[GGA-PBEsol] HfZr2NbO8 in Pmm2: average volume per atom = 10.8 Å³/atom
[PBE+D3(BJ)] cubic BaCl2 in Fm-3m: average volume per atom = 32.5 Å³/atom; vs lab value: volume 32.95 Å³/atom (diffraction)
[GGA-PBEsol] ScZn2Te3H in P-6m2: average volume per atom = 19.9 Å³/atom
[Stillinger-Weber (force field)] CdHgSTe in P3m1: average volume per atom = 29.1 Å³/atom
[MACE-MPA-0 (machine-learned potential)] zinc-blende GaSb, uniaxially strained by +3% along [001]: average volume per atom = 30.1 Å³/atom
[r2SCAN meta-GGA] Pd3CuSn2 in Immm: average volume per atom = 17.1 Å³/atom
[GGA-PBE] CsCl-type MnHg in Pm-3m, biaxial ε∥ = +3%, (111) plane: average volume per atom = 19.0 Å³/atom; vs lab value: unstrained MnHg (Pm-3m): volume 18.21 Å³/atom (diffraction)
[PET-OMat-S (machine-learned potential)] TaMo3N4 in R-3m, at 1.5 gigapascals: average volume per atom = 10.3 Å³/atom
[DFT-LDA] Pt3Pd4NiSi8 in Pm, -3% uniaxial strain along [100]: average volume per atom = 14.0 Å³/atom
[rev-vdW-DF2] TaSSe in P63mc, at 1 GPa: average volume per atom = 20.4 Å³/atom
[PBE+U] RbCuFeF6 in C2/c: average volume per atom = 16.1 Å³/atom
[GGA-PBEsol] FeSi in F-43m: average volume per atom = 16.6 Å³/atom